First-principles data

* GeC in #8: DFT (r2SCAN) (remark: doubtful) density of states within about 0.2 eV of the Fermi level 0.211 states/eV per atom
* Au2PdInSn4 in #10, (001) in-plane biaxial strain of +1.5%: SCAN density of states within about 0.2 eV of the Fermi level 0.409 states/eV per atom
* TiTaCAl in #160: DFT (LDA) density of states within about 0.2 eV of the Fermi level 0.325 states/eV per atom, mean Fermi velocity 3.582 10⁵ m/s
* Ba2CoMoO6 in #225: DFT (LDA) density of states within about 0.2 eV of the Fermi level 0.448 states/eV per atom, spin polarisation near the Fermi level -98.75 %, largest spin moment on one atom 2.591 μB [expt.: ordered moment = 2 μB (for Co, 4 K, neutron diffraction)]
* rock salt LaP: LDA+SOC (remark: doubtful) density of states within about 0.2 eV of the Fermi level 0.115 states/eV per atom
* Ag3Co3Sn2 in #99: AM05 density of states within about 0.2 eV of the Fermi level 1.176 states/eV per atom, spin polarisation near the Fermi level -63.35 %, largest spin moment on one atom 1.562 μB
* AgSnN in #186: DFT (PBEsol) density of states within about 0.2 eV of the Fermi level 0.048 states/eV per atom
* Ca2CdGe in #69, uniaxial [001] strain of -1%: DFT (PBE) density of states within about 0.2 eV of the Fermi level 0.353 states/eV per atom, energy relative to the unstrained cell 0.606 meV/atom, uniaxial stress, positive in tension -0.578 GPa